Computed values

Formula; Space group; Case; measured; Functional; Remark; Calculated band gap [eV]
Zn3BeSe4; P-43m; -; -; HSE06; -; 3.05
Ca8TiNb6MoO24(O2)4; P1; no spin; -; r2SCAN; -; 2.02
Sc2Hf3N4; C2/m; -; -; r2SCAN; -; 0.00
RuSi₄P₄; P1; -; band gap = 1.9 eV (powder, diffuse reflectance); HSE06; -; 2.24
MgZnSnO₄; Imma; -; -; HSE06; -; 3.93
Ga₅As₃Te₃; Pmm2; start: HSE06; -; GW (G₀W₀@HSE06); -; 0.66
Cu₈Ge₃; C2/m; -; -; r2SCAN; -; 0.00
La₇InNb₂₄O₇₂; Cm; -; -; HSE06; -; 3.41
K₄V₂O₇; C2/m; -; -; r2SCAN; -; 3.87
chalcopyrite AgAlSe₂; -; -; band gap = 2.55 eV (chalcopyrite); G0W0 with spin-orbit coupling; -; 2.57
BaMg₂O₃; Immm; start: r²SCAN; -; GW (G₀W₀@r2SCAN); -; 5.63
Ba₂NdTaO₆; Fm-3m; -; -; DD-r2SCANH; 4f levels left out; 5.82
ordered Ga₀.₅Al₀.₅Sb; P-4m2; -; -; evGW0; -; 1.33
NaCl-type ScC; -; -; band gap = 0 eV (a metal, no gap); r2SCAN; -; 0.00
Ra₄Sn₄O₁₁; Amm2; -; -; r2SCAN; -; 1.50
Ca₄AuCd₃; P4/mmm; -; -; r2SCAN; -; 0.00